According to GGA-PBEsol, Cl6 Cs2 Ge1 in Fm-3m has an average volume per atom of 29.5 Å^3/atom. When it is measured, the volume is 29.56 Å³/atom (diffraction).

According to GGA-PBEsol, O3-NaRhO2 in R-3m (+1% biaxial strain in the (11-20) plane) has an average volume per atom of 10.9 Å^3/atom. In experiments on unstrained NaRhO2 (R-3m), the volume is 10.75 Å³/atom (diffraction).

At the r2SCAN meta-GGA level, N1 Ta1 in P-62m shows an average volume per atom of 11.4 Å^3/atom. When it is measured, the volume is 11.34 Å³/atom (diffraction).

According to DFT-LDA, epsilon-HfH<sub>2</sub> has an average volume per atom of 8.3 Å^3/atom. In experiments on it, the volume is 8.77 Å³/atom (diffraction).

At the PBE+D3(BJ) level, wurtzite BP in P6<sub>3</sub>mc (under an applied pressure of 8 GPa) shows an average volume per atom of 10.9 Å^3/atom. Experiment gives BP (F-43m) at ambient pressure a volume of 11.68 Å³/atom (diffraction).

At the GGA-PBE level, rock-salt PbSe in Fm-3m (at 6 GPa) shows an average volume per atom of 27.1 Å^3/atom. In the lab, PbSe (Fm-3m) at ambient pressure shows a volume of 28.71 Å³/atom (diffraction).

At the AM05 level, CsCl-type MgY (uniaxial [110] strain of +1.6%) shows an average volume per atom of 26.9 Å^3/atom. When unstrained MgY (Pm-3m) is measured, the volume is 27.20 Å³/atom (diffraction).

At the GGA-PBE level, NaCl-type SnAs shows an average volume per atom of 24.4 Å^3/atom.

According to EAM (force field), TiAl3 in Cmmm has an average volume per atom of 17.1 Å^3/atom.

At the PBEsol+D3(BJ) level, rock-salt SrO in Fm-3m shows an average volume per atom of 16.5 Å^3/atom. Experiment gives it a volume of 14.99 Å³/atom (diffraction).

At the Stillinger-Weber (force field) level, ordered Cd<sub>0.25</sub>Hg<sub>0.75</sub>S in Cm shows an average volume per atom of 25.1 Å^3/atom.

According to MACE-MPA-0 (machine-learned potential), Cu1 Ru1 Ti1 W1 in P4mm has an average volume per atom of 14.4 Å^3/atom.